Computed values

## W₃MoS₄Se₄ (#25), at a pressure of 2 GPa
rev-vdW-DF2 results
lattice constant a: 3.215 Å
lattice constant b: 12.39 Å
lattice constant c: 5.570 Å
density: 8.169 g/cm³
mean distance to the nearest neighbour: 2.473 Å
shortest distance from S to its first shell of neighbours: 2.415 Å

## B2 CoFe (#221)
MACE-MPA-0 (machine-learned potential) results
volume: 11.7 Å³ per atom
experiment: volume = 11.66 Å³/atom (diffraction)

## cobalt metal (#225)
PBEsol results
density of states within about 0.2 eV of the Fermi level: 1.144 states/eV per atom
mean Fermi velocity: 3.740 10⁵ m/s
spin polarisation near the Fermi level: -73.55 %
shear modulus (Hill average): 115.5 GPa
Young's modulus (Hill average): 299.1 GPa
elastic constant C11: 333.8 GPa
experiment: Young's modulus = 199.7 GPa (β (fcc), 298 K), C11 = 225 GPa (298 K); Co (P63/mmc): shear modulus = 75 GPa

## In₄P₃N (#215)
SevenNet-l3i5 (machine-learned potential) results
volume: 23.1 Å³ per atom

## InGaAl₂P₄ (#25)
PBE results
theoretical smallest direct gap: 1.631 eV

## BaGeO₂, nanosheet
rev-vdW-DF2 results
electron affinity: 1.48 eV

## PbSnNCl (#160)
PET-MAD-S 1.6 (machine-learned potential) results
lowest optical phonon at the zone centre (negative if imaginary): 50.51 cm⁻¹

## Na₃Cl₂Br (#139)
GW (G0W0 from PBE) results
theoretical band gap: 7.47 eV

## Fe₃PtNi₈ (#47), biaxially strained by -3% in the (100) plane
PBEsol results
density of states within about 0.4 eV of the Fermi level: 0.904 states/eV per atom
spin polarisation near the Fermi level: -54.53 %
largest spin moment on one atom: 2.861 μB
mean in-plane stress, positive in tension: -10.70 GPa

## InGaPSb (#160), under uniaxial strain of -2.4% in the [0001] direction
PBE results
volume: 28.1 Å³ per atom

## Zr₂CN (#166)
LDA results
density of states within about 0.4 eV of the Fermi level: 0.253 states/eV per atom

## ScLaAl₂O₆ (#164)
PBE results
formation energy: -3.11 eV per atom

## HfZrTiO₆ (#156)
PBEsol results
volume: 10.2 Å³ per atom

## InAlO₃ (#155), under uniaxial strain of +2.25% in the [0001] direction
PBEsol results
energy relative to the unstrained cell: 3.844 meV/atom
uniaxial stress, positive in tension: 5.388 GPa

## YScN₂ (#12), under uniaxial strain of +0.8% in the [100] direction
PBEsol results
volume: 12.8 Å³ per atom

## NaLaZr₂O₆ (#44)
revTPSS results
remark: doubtful: it includes the strain energy of another functional's geometry
energy relative to the P4/mmm structure: -21.24 meV/atom

## MgScTe₂I (#119)
PBEsol results
lowest optical phonon at the zone centre (negative if imaginary): -25.61 cm⁻¹

## GeSi2C2Sn (Cm), +1.5% uniaxial strain along [010]
r²SCAN results
volume: 15.3 Å³ per atom

## MnFeNi₆ (#123), (001) plane strained biaxially by +2.4%, remaining dimensions unchanged
MEAM (force field) results
energy relative to the unstrained cell: 14.81 meV/atom
mean in-plane stress, positive in tension: 8.267 GPa

## tin(II) sulfide, nanosheet, in the SnSe lattice
HSE06@PBE results
ionization energy: 5.10 eV

## Cr3Te2O10 (P-1)
PBE+U results
volume: 11.8 Å³ per atom

## 1T-platinum(IV) sulfide (#164), in the PtSe₂ lattice
rev-vdW-DF2 results
remark: without LO-TO splitting
highest zone-center phonon: 299 cm⁻¹
experiment: PtS2 (P-3m1): highest zone-centre phonon = 343 cm⁻¹ (film, Raman)

## hafnium orthosilicate (#3)
LDA results
remark: doubtful: it includes the strain energy of another functional's geometry
formation energy: -3.23 eV per atom
experiment: HfSiO4 (hafnon (zircon structure), I41/amd): formation enthalpy = -2050.6 kJ/mol (298 K, drop solution calorimetry)

## orthorhombic silicon(IV) selenide, biaxially strained by -1.5% in the (100) plane
PBEsol+D3(BJ) results
electron effective mass: 0.66 electron masses